Simulation summary

At the CHGNet 0.3.0 (machine-learned potential) level, O6Sr3Te (space group R-3, rhombohedral) shows a volume of 15.5 Å³ per atom. As measured, O6Sr3Te (P-1) has a volume of 14.36 Å³/atom (296 K, diffraction).